Calculated properties

* tetragonal MgZr$_{2}$Sn in #123: WC volume 21.3 Å³/atom
* trigonal Mg$_{2}$STe in #156, -1% uniaxial strain along [0001]: PET-OMat-S (machine-learned potential) volume 28.3 Å³/atom
* tetragonal Fr$_{2}$PtH$_{2}$ in #139: DFT (PBEsol) volume 26.0 Å³/atom
* monoclinic SrCoS$_{2}$O$_{8}$ in #12: HISS volume 13.1 Å³/atom
* monoclinic SrZnAs in #12: DFT (r2SCAN) volume 25.3 Å³/atom
* cubic Sc$_{3}$ZnO in #221: MS0 volume 16.7 Å³/atom
* AlRu2B2 in P4/mbm: MACE-MPA-0 (machine-learned potential) (remark: doubtful: it relaxed to a cell whose proportions differ from the given one's by over 8%) volume 10.1 Å³/atom
* MgZn2O3 in P3m1, at 20 GPa: PET-OMAD-S+D3(BJ) (machine-learned potential) volume 10.4 Å³/atom
* rhombohedral Zr$_{3}$N$_{2}$ in #166: AM05 volume 14.2 Å³/atom
* Pb2Ti3O8 in C2/m, +1.5% biaxial strain in the (010) plane: DFT-LDA volume 13.3 Å³/atom
* Ta4ZnAlN2 in P-6m2: DFT (PBEsol) volume 13.6 Å³/atom
* monoclinic V$_{4}$Ni in #12, -3% biaxial strain in the (001) plane: MEAM (force field) volume 12.6 Å³/atom
* orthorhombic TiGa$_{2}$ in #65: DFT (PBEsol) (remark: doubtful: the cells may differ in a second way, such as a distortion that only some of them made, so their differences needn't come from the stated change) volume 15.3 Å³/atom
* Te2Se in R3m, at 0.5 GPa: PET-MAD-S 1.6+D3(BJ) (machine-learned potential) volume 30.1 Å³/atom
* Sc3Ru2Au in P4/mmm: r²SCAN+SOC volume 17.2 Å³/atom
* hexagonal YNiIn in #189: DFT (r2SCAN) volume 20.0 Å³/atom
* tetragonal beryllium telluride in #136: r²SCAN+rVV10 volume 23.6 Å³/atom
* tetragonal HfTaZnGa in #119: DFT (PBEsol) volume 16.5 Å³/atom
* rhombohedral SrMgAuGa in #160: r²SCAN+SOC volume 25.5 Å³/atom
* hexagonal Be$_{2}$Ru in #194: DFT (r2SCAN) volume 9.5 Å³/atom
* rocksalt tantalum carbide in #225: DFT-LDA volume 10.8 Å³/atom; vs experiment: volume 11.04 Å³/atom (diffraction)
* tetragonal MgLaZn$_{2}$In in #119: TM (remark: doubtful: the cell isn't fully relaxed) volume 21.8 Å³/atom
* tetragonal RuPt$_{4}$ in #87: mBEEF volume 14.3 Å³/atom
* Ni2Cu2Al in I4/mmm: PET-OMat-S (machine-learned potential) volume 11.6 Å³/atom